Task: estimate the r2SCAN+rVV10 result for hexagonal PtAg (space group #187).
Answer: enthalpy of formation -0.1 eV/atom

Q: What does r2SCAN+rVV10 give for tetragonal K2AlF5 (space group #123)?
A: The volume is 16 Å^3/atom.
When it is measured, the volume is 16.45 Å³/atom (diffraction).

Q: What does DFT-r2SCAN give for Ni2In-type CaF2 (space group P63/mmc)?
A: The electronic dielectric constant is 2.43.
When CaF2 (fluorite, Fm-3m) is measured, the electronic permittivity is 2.06 (at optical frequencies).

Q: What does DFT-r2SCAN give for GaS (space group R3m)?
A: The enthalpy of formation is -0.8 eV/atom.
Experimentally, GaS (P63/mmc) has a formation enthalpy of -209.3 kJ/mol (298 K).

Task: estimate the DFT-r2SCAN result for AgSbSe (space group Pmn21).
Answer: net magnetic moment μ 0.0 Bohr magnetons per atom

Q: What does DFT-r2SCAN give for orthorhombic AgSn4 (space group #68)?
A: The compression modulus is 56 GPa.

Q: What does DFT-r2SCAN give for trigonal Ti6ON2 (space group #162)?
A: The density ρ is 5.03 g/cm³, the decomposition energy (negative if stable) is 41 meV/atom, the cohesive energy (E_coh) is 6.10 eV/atom and the D(EF) is 0.77 per eV per atom.

Task: estimate the DFT-r2SCAN result for orthorhombic Rb5O2F (space group #63).
Answer: density ρ 3.11 g/cm³, decomposition energy (negative if stable) 56 meV/atom and cohesive energy (E_coh) 2.74 eV/atom

Task: estimate the DFT-r2SCAN result for trigonal Zr2O (space group #149).
Answer: lowest principal value of ρe-ph at room temperature from r2SCAN with any correction for spin-orbit interaction 54.13 uOhm cm

Q: What does DFT-r2SCAN give for delafossite CuInO2 (space group R-3m)?
A: The lattice thermal conductivity along the most conductive direction at room temperature (BTE, r2SCAN) is 37.55 W/mK.

Task: estimate the Boltzmann transport at a constant relaxation time (r2SCAN's bands fitted to HSE06's, with spin-orbit coupling) result for orthorhombic GeSe (temperature: 900, bands: hse06, doping: 20).
Answer: Seebeck coefficient at 900 K and an electron concentration of 10²⁰ cm⁻³ in the constant relaxation time approximation -301 μV/K, conductivity effective mass at an electron concentration of 10²⁰ cm⁻³ and 900 K 0.38 m0, n-type Fermi surface complexity factor Nv*K* at 10²⁰ cm⁻³ and 900 K 8.5, n-type PF_max (900 K, τ = 10 fs) 101.5 μW/(cm K²), doping-optimised n-type power factor along the most favourable axis at 900 K for a 10 fs scattering time 159.5 μW/(cm K²) and n-type power factor anisotropy at 900 K (best-axis peak over worst-axis value at the same doping) 2.6

Task: estimate the r2SCAN+rVV10 result for La5Th3Sb8 (space group R-3m).
Answer: volume 34 Å^3/atom

Task: estimate the r2SCAN+rVV10 result for the (101) surface of In5Bi3 (space group I4/mcm) (remark: perhaps lowered by a distortion).
Answer: specific surface energy 0.5 J m⁻²

Q: What does DFT-r2SCAN give for orthorhombic Tm2CdPb3 (space group #65)?
A: The volume is 26 Å^3/atom.

Task: estimate the DFT-r2SCAN result for tetragonal Sr3Al2O6 (space group #139).
Answer: electronic dielectric permittivity εel (r2SCAN meta-GGA) 3.41

Task: estimate the the Boltzmann equation for a metal (on r2SCAN's electron-phonon coupling, with PBEsol's spin-orbit correction) result for epsilon-Hf3N2.
Answer: electron mean free path λ at room temperature (r2SCAN, with any SOC correction) 7.3 nm, ρph(300 K) from r2SCAN with any SOC correction 30.89 uOhm cm, electrical resistivity of a square nanowire 8 nm wide at room temperature (r2SCAN, with any SOC correction) 40.3 uOhm cm, Drude momentum relaxation time of electrons at room temperature in r2SCAN, with any spin-orbit coupling correction included 13.0 fs, resistivity along the most resistive direction divided by that along the least resistive (r²SCAN, any spin-orbit correction included) 1.76 and lowest principal value of ρe-ph at room temperature from r2SCAN with any correction for spin-orbit interaction 22.01 uOhm cm